Simulation summary

Compound; Space group; Case; Method; Remark; Result; lab value
CuGaCl4 (copper gallium chloride); Cmmm, orthorhombic; at 2 GPa; DFT-PBEsol; doubtful: the gap is so narrow that the bands may be inverted; mean electron mass 0.48 electron masses; -
ordered Ga0.625Al0.375N; Cm, monoclinic; -; DFT-PBE; -; hole mass (harmonic mean over directions) 0.542 m_e; -
La2LuAl3O9 (lanthanum lutetium aluminum oxide); Cmmm, orthorhombic; -; DFT-r2SCAN; -; volume 10.5 Å³ per atom; -
Y4CdAs4S; R3m, rhombohedral; uniaxial strain ε = +1% along [0001]; DFT-PBE; -; mean transverse strain -0.412 %; -
monoclinic InSe; -; -; PBE+D3(BJ); -; volume 25.9 Å³ per atom; -
B2 TiNi; -; -; PET-OMat-S (machine-learned potential); -; "shear modulus (Hill average) 32.61 GPa; Young's modulus (Hill average) 91.39 GPa; elastic constant C11 179.0 GPa; elastic constant C12 141.8 GPa; elastic constant C44 47.54 GPa; Poisson's ratio (Hill average) 0.401"; "Young's modulus = 83 GPa (austenite), C11 = 180 GPa (B2), C12 = 150 GPa (B2), C44 = 40 GPa (B2), Poisson's ratio = 0.33 (austenite, typical value for wire); TiNi (phase not stated): shear modulus = 27 GPa (parent (austenite) phase)"
ordered Mg0.25Cd0.5Zn0.25S; P3m1, trigonal; -; mBJ; -; mean electron mass 0.33 electron masses; -
Sn2Cd4Se3Te3; P3m1; -; DFT-PBEsol; -; "density 5.336 g/cm³; mean distance to the nearest neighbour 2.746 Å; lattice constant a 4.446 Å; lattice constant c 23.76 Å; mean distance from the Sn site to its 4 nearest neighbours 2.989 Å"; -
Si4C3Ge; P3m1, trigonal; -; rev-vdW-DF2; -; volume 13.4 Å³ per atom; -
ordered Ba0.5Ca0.5SnO3; I-42m, tetragonal; -; DFT-r2SCAN; -; calculated smallest direct gap 2.385 eV; -
tetragonal LiInO2; -; at 10 GPa; HSE06@PBE; -; calculated band gap 3.66 eV; LiInO2 (I41/amd): optical gap = 4.0 eV (from a Tauc plot, at an unstated temperature, by diffuse reflectance, on a powder)
Sn2SeTe; P4/mmm; +1.5% biaxial strain in the (100) plane; MACE-MPA-0 (machine-learned potential); -; "energy relative to the unstrained cell 2.962 meV/atom; mean in-plane stress, positive in tension 1.032 GPa"; -